When LaLuSi2O7 in C2, monoclinic (on the lattice of YLuSi2O7) is calculated with DFT (r2SCAN) (remark: without LO-TO splitting), the highest zone-center phonon is 1038 cm-1.
When ω-Nb in P6/mmm (+3% uniaxial strain along [1-100], other dimensions held) is calculated with GFN1-xTB (tight binding) (remark: without LO-TO splitting), the highest zone-center phonon is 114 cm-1.
When MgCaO2 in R3m, rhombohedral (at 4 GPa) is calculated with AM05 (remark: without LO-TO splitting), the highest zone-center phonon is 568 cm-1.
We ran PET-OMAD-S (machine-learned potential) on Cu2La2Sb2N in I4/mmm, tetragonal (remark: without LO-TO splitting) and found that its highest zone-center phonon is 552 cm-1.
When SnGeO4 in Pmmm, orthorhombic (+4.5% uniaxial strain along [100], other dimensions held) is calculated with DFT-PBEsol (remark: without LO-TO splitting), the highest zone-center phonon is 780 cm-1.
When TaNb2Au6Pb3 in Cmmm, orthorhombic (on the lattice of TaNb2Au6Ga3) is calculated with PET-OMAD-S (machine-learned potential) (remark: without LO-TO splitting), the highest zone-center phonon is 252 cm-1.
When Al5AsSb4 in R3m, rhombohedral is calculated with PET-MAD-S 1.6 (machine-learned potential) (remark: without LO-TO splitting), the highest zone-center phonon is 354 cm-1.
When LaHfNbO6 in P-31c, trigonal is calculated with DFT-PBEsol (remark: without LO-TO splitting), the highest zone-center phonon is 708 cm-1.
We ran hybrid DFT (HSE06) on In2AlP2As in Cm (at 0.5 GPa) (remark: without LO-TO splitting) and found that its highest zone-center phonon is 413 cm-1.
When dhcp palladium (+1.6% uniaxial strain along [11-20]) is calculated with GFN1-xTB (tight binding) (remark: without LO-TO splitting), the highest zone-center phonon is 190 cm-1.
When Mo2Si in I4/mcm, tetragonal is calculated with DFT (r2SCAN) (remark: without LO-TO splitting), the highest zone-center phonon is 475 cm-1.
We ran PBEsol+U on Mg2CdZnSe4 in P-42m, tetragonal (remark: without LO-TO splitting) and found that its highest zone-center phonon is 291 cm-1.
When VAl2 in P6/mmm, hexagonal is calculated with hybrid DFT (HSE06) (remark: without LO-TO splitting), the highest zone-center phonon is 398 cm-1.
We ran SevenNet-0 (machine-learned potential) on ZrPd2P2 in P-3m1, trigonal (remark: without LO-TO splitting) and found that its highest zone-center phonon is 281 cm-1.
When LuHBrI in P63mc is calculated with vdW-DF (remark: without LO-TO splitting), the highest zone-center phonon is 929 cm-1.
When GeCu2O4 in C2/c, monoclinic (+2.4% uniaxial strain along [100]) is calculated with hybrid DFT (HSE06) (remark: without LO-TO splitting), the highest zone-center phonon is 798 cm-1.
We ran PET-MAD-S 1.6 (machine-learned potential) on CaSrNF in R3m, rhombohedral (remark: without LO-TO splitting) and found that its highest zone-center phonon is 475 cm-1.
We ran DFT (r2SCAN) on Tl2PdO2 in Cmc2_1, orthorhombic (remark: without LO-TO splitting) and found that its highest zone-center phonon is 513 cm-1.
When CaAuCu4 in F-43m, cubic is calculated with PET-MAD-S 1.6 (machine-learned potential) (remark: without LO-TO splitting), the highest zone-center phonon is 268 cm-1.
When CrAlH6 in R-3, rhombohedral is calculated with PET-OMat-S (machine-learned potential) (remark: without LO-TO splitting), the highest zone-center phonon is 2039 cm-1.
We ran DFT-PBEsol on YCuSnSe2S in Cc, monoclinic (remark: without LO-TO splitting) and found that its highest zone-center phonon is 269 cm-1.
When cubic gallium monoarsenide (+6.75% shear strain between [001] and [110]) is calculated with bond-order (force field) (remark: without LO-TO splitting), the highest zone-center phonon is 307 cm-1. In experiments on unstrained GaAs (F-43m), the highest zone-centre phonon is 267.5 cm⁻¹ (zone-centre TO phonon).
We ran DFT-PBEsol on In5P2As2Sb in I-4m2, tetragonal (remark: without LO-TO splitting) and found that its highest zone-center phonon is 302 cm-1.
We ran optB88-vdW on Ti2WIn in P4/mmm, tetragonal (remark: without LO-TO splitting) and found that its highest zone-center phonon is 278 cm-1.
When PdIn2 in I4/mcm (-0.8% biaxial strain in the (100) plane) is calculated with MACE-MPA-0 (machine-learned potential) (remark: without LO-TO splitting), the highest zone-center phonon is 183 cm-1.
We ran hybrid DFT (HSE06) on Ru5Ge in P-3m1 (on the lattice of Fe5Ge) (remark: without LO-TO splitting) and found that its highest zone-center phonon is 288 cm-1.
When InAlPSb in R3m, rhombohedral is calculated with DFT-PBEsol (remark: doubtful: differences from other cells or methods may come from unequal k-meshes, smearings or other settings; without LO-TO splitting), the highest zone-center phonon is 419 cm-1.
When LuTaC2 in R-3m, rhombohedral is calculated with hybrid DFT (HSE06) (remark: without LO-TO splitting), the highest zone-center phonon is 712 cm-1.
When TiVMo2O6 in R3 is calculated with PET-OMat-S (machine-learned potential) (remark: without LO-TO splitting), the highest zone-center phonon is 616 cm-1.
When HfTa3CN3 in Pm-3m, cubic is calculated with DFT-PBEsol (remark: without LO-TO splitting), the highest zone-center phonon is 589 cm-1.
We ran PET-MAD-S 1.6 (machine-learned potential) on KAgSbCl6 in C2, monoclinic (remark: without LO-TO splitting) and found that its highest zone-center phonon is 251 cm-1.
We ran PET-OMAD-S (machine-learned potential) on LaPt2Al3 in P6/mmm, hexagonal (remark: without LO-TO splitting) and found that its highest zone-center phonon is 401 cm-1.